{"compound": "B2NP", "space_group": "No. 156", "system": "+2.4% uniaxial strain along [1-100], other dimensions held", "method": "DFT-PBEsol", "energy relative to the unstrained cell [meV/atom]": 6.635, "uniaxial stress, positive in tension [GPa]": 9.811}
{"compound": "Mo2LaB2", "space_group": "No. 139", "method": "r²SCAN+rVV10", "resistivity times mean free path, ρλ (along c) [10⁻¹⁶ Ω m²]": 98.10}
{"compound": "CsCl-type HgLi", "space_group": "No. 221", "method": "PET-OMAD-S (machine-learned potential)", "bulk modulus [GPa]": 38}
{"compound": "layered LiRhO2", "space_group": "R-3m", "method": "SCAN", "formation energy [eV/atom]": -1.5}
{"compound": "Al", "system": "+2% uniaxial strain along [001]", "method": "MEAM (force field)", "energy relative to the unstrained cell [meV/atom]": 1.409, "uniaxial stress, positive in tension [GPa]": 1.358}
{"compound": "ordered K2Se0.75S0.25", "space_group": "No. 221", "method": "DFT-PBEsol", "density [g/cm³]": 2.275, "mean distance to the nearest neighbour [Å]": 3.224, "lattice constant a [Å]": 7.516, "mean distance from S to its 8 nearest neighbours [Å]": 3.208, "mean distance from Se to its 8 nearest neighbours [Å]": 3.270}
{"compound": "CuAu-ordered In0.5Ga0.5P", "space_group": "No. 115", "system": "-1.5% biaxial strain in the (001) plane", "method": "rev-vdW-DF2", "volume [Å³/atom]": 23}
{"compound": "γ-AlTi", "system": "at 10 GPa", "method": "vdW-DF-cx", "volume [Å³/atom]": 15}
{"compound": "TaVN2", "space_group": "Pmm2", "method": "PET-OMat-S (machine-learned potential)", "formation energy [eV/atom]": -1.2}
{"compound": "ordered AlAs0.25P0.75", "space_group": "No. 215", "method": "DFT-PBEsol", "remark": "doubtful", "mean electronic relative permittivity": 8.610, "mean lattice thermal conductivity at 300 K [W/(m K)]": 45.63, "mean lattice thermal conductivity at 300 K with a single isotope of each element [W/(m K)]": 45.63, "long-wavelength refractive index (mean over directions)": 2.934}
{"compound": "antifluorite Li2Se", "space_group": "No. 225", "system": "+1.5% biaxial strain in the (001) plane", "method": "PBE+SOC", "hole mass (harmonic mean over directions) [m_e]": 0.587}
{"compound": "Ag2Na", "space_group": "No. 227", "method": "DFT-PBEsol", "volume [Å³/atom]": 20, "experiment": "volume = 20.72 Å³/atom (diffraction)"}
{"compound": "TaZrC2", "space_group": "No. 123", "method": "DFT (r2SCAN)", "density of states within about 0.2 eV of the Fermi level [states/eV per atom]": 0.269, "mean Fermi velocity [10⁵ m/s]": 8.054, "Drude plasma energy (mean over directions) [eV]": 6.487, "Drude plasma energy (in the basal plane) [eV]": 6.351, "Drude plasma energy (along c) [eV]": 6.749, "resistivity times mean free path, ρλ (mean over directions) [10⁻¹⁶ Ω m²]": 10.01}
{"compound": "GaCaO", "space_group": "No. 129", "method": "DFT (LDA)", "remark": "doubtful", "density of states within about 0.2 eV of the Fermi level [states/eV per atom]": 0.163}
{"compound": "BN", "space_group": "No. 187", "system": "+3% biaxial strain in the (0001) plane", "method": "PBE0@PBE", "calculated band gap [eV]": 6.2, "experiment": "unstrained BN (P-6m2): optical gap = 6.04 eV (deep-UV cryogenic micro-photoluminescence of the exciton)"}
{"compound": "Al2Ti", "space_group": "No. 65", "method": "SevenNet-0 (machine-learned potential)", "volume [Å³/atom]": 16, "experiment": "volume = 16.09 Å³/atom (diffraction)"}
{"compound": "bcc In", "method": "DFT-PBE", "volume [Å³/atom]": 28, "experiment": "In (I4/mmm): volume = 26.14 Å³/atom (diffraction)"}
{"compound": "cubic perovskite ZnKF3", "method": "WC", "volume [Å³/atom]": 13, "experiment": "volume = 13.29 Å³/atom (diffraction)"}
{"compound": "MgGeS3", "space_group": "No. 148", "method": "DFT (LDA)", "mean electron effective mass [m_e]": 0.45}
{"compound": "hexagonal diamond Si", "method": "r²SCAN+rVV10", "calculated smallest direct gap [eV]": 1.365, "experiment": "Si (Fd-3m): smallest direct gap = 3.4 eV (298 K, at Γ)"}
{"compound": "AgGa", "space_group": "P-6m2", "method": "DFT-PBEsol", "volume [Å³/atom]": 17, "experiment": "AgGa (Pm-3m): volume = 15.94 Å³/atom (diffraction)"}
{"compound": "ordered FeSe1.5S0.5", "space_group": "No. 6", "method": "DFT-PBE", "volume [Å³/atom]": 16}
{"compound": "ordered Mg0.5Zn0.5O", "space_group": "No. 123", "method": "AM05", "volume [Å³/atom]": 10}
{"compound": "hexagonal MoP", "method": "DFT (r2SCAN)", "density of states within about 0.2 eV of the Fermi level [states/eV per atom]": 0.372, "mean Fermi velocity [10⁵ m/s]": 6.392, "Drude plasma energy (mean over directions) [eV]": 5.489, "Drude plasma energy (in the basal plane) [eV]": 5.183, "Drude plasma energy (along c) [eV]": 6.056, "resistivity times mean free path, ρλ (mean over directions) [10⁻¹⁶ Ω m²]": 11.48}
{"compound": "PtK2Br4", "space_group": "No. 123", "system": "-2% biaxial strain in the (001) plane", "method": "PET-MAD-S 1.6 (machine-learned potential)", "energy relative to the unstrained cell [meV/atom]": 3.292, "mean in-plane stress, positive in tension [GPa]": -0.807}
{"compound": "Nb2ZrCN2", "space_group": "P3m1", "method": "DFT (r2SCAN)", "resistivity times mean free path, ρλ (along c) [10⁻¹⁶ Ω m²]": 7.907}
{"compound": "hexagonal graphite (C)", "system": "-1.2% biaxial strain in the (0001) plane", "method": "GFN1-xTB (tight binding)", "energy relative to the unstrained cell [meV/atom]": 11.97, "mean in-plane stress, positive in tension [GPa]": -19.23}
{"compound": "TiTaC", "space_group": "No. 160", "method": "LAK", "remark": "doubtful: it includes the strain energy of another functional's geometry", "formation energy [eV/atom]": -0.6}
{"compound": "FeB-type ZrSi", "method": "PET-OMAD-S (machine-learned potential)", "volume [Å³/atom]": 17, "experiment": "volume = 17.41 Å³/atom (diffraction)"}
{"compound": "zinc blende AlP", "space_group": "No. 216", "method": "LDA (VWN)", "hole mass (harmonic mean over directions) [m_e]": 0.341}
{"compound": "tetragonal BaO2", "system": "at 10 GPa", "method": "DFT-PBEsol", "lowest optical phonon at the zone centre (negative if imaginary) [cm⁻¹]": 217.2, "mean lattice thermal conductivity at 300 K [W/(m K)]": 11.13, "lattice thermal conductivity across the c axis at 300 K [W/(m K)]": 11.37, "lattice thermal conductivity along the c axis at 300 K [W/(m K)]": 10.66, "mean lattice thermal conductivity at 300 K with a single isotope of each element [W/(m K)]": 11.20}
{"compound": "Be", "space_group": "No. 194", "method": "MACE-MPA-0 (machine-learned potential)", "lowest optical phonon at the zone centre (negative if imaginary) [cm⁻¹]": 476.1}